Calculated properties

GeSi₂N₄ [P2₁/m, #11], (010) facet, 5.9 Å film by HSE06@PBE → E_vac − E_CBM 4.09 eV
germanium(II) sulfide [R3m, #160], nanosheet, 2 layers by rev-vdW-DF2 (remark: doubtful) → E_vac − E_CBM 5.06 eV [lab value: GeS (Pnma): electron affinity 4.11 eV (photoemission ionisation energy minus band gap)]
hexagonal Y2O2S [P-3m1], (11-20) surface, 5.6 Å film by LDA → E_vac − E_CBM 2.48 eV
Li₂TaNbO₆ [R3̄, #148], (112̄0) facet, 7.8 Å film by GGA-PBE → E_vac − E_CBM 4.20 eV
GaInAsSb [R3m], (11-20) surface, 4.4 Å film by GGA-PBEsol → E_vac − E_CBM 3.58 eV
orthorhombic barium metagermanate, (001) facet, 19.3 Å film by LAK → E_vac − E_CBM 1.45 eV
ordered Cd₀.₅Hg₀.₅S [R3m, #160], (112̄0) facet, 6.3 Å film by PBE0@PBE → E_vac − E_CBM 3.95 eV
PbBr2 [P63mc], sheet, 3 layers by LDA (remark: doubtful) → E_vac − E_CBM 4.72 eV
InSb3Se2Te4 [Pm], sheet, 2 layers by r²SCAN+D4 (remark: doubtful) → E_vac − E_CBM 4.45 eV
6H-cadmium diiodide [P3m1, #156], nanosheet, 2 layers by r²SCAN+D4 → E_vac − E_CBM 3.83 eV
quartz (silicon(IV) oxide) [P3₂21, #154], (0001) facet, 10.9 Å film by GGA-PBEsol → E_vac − E_CBM 4.62 eV [lab value: SiO2 (amorphous): electron affinity 0.9 eV (298 K)]
ferroelectric orthorhombic zirconium(IV) oxide, (100) facet, 8.0 Å film by r²SCAN+rVV10 (remark: doubtful: the cells may differ in a second way, such as a distortion that only some of them made, so their differences needn't come from the stated change) → E_vac − E_CBM 3.62 eV [lab value: ZrO2 (phase not stated): electron affinity 2.5 eV]
zinc-blende gallium monophosphide [F4̄3m, #216], (110) facet, 9.6 Å film by HSE06@PBE → E_vac − E_CBM 4.17 eV [lab value: electron affinity 3.74 eV ((110) face, photoemission ionisation energy less the band gap)]
GaAl₂P₂N [Imm2, #44], (100) facet, 5.4 Å film by LDA → E_vac − E_CBM 5.08 eV
In₂AlPAs₂ [Cm, #8], (010) facet, 8.4 Å film by HSE06@PBE → E_vac − E_CBM 3.71 eV
Hf₆Se₁₀TeS, nanosheet by HSE → E_vac − E_CBM 4.80 eV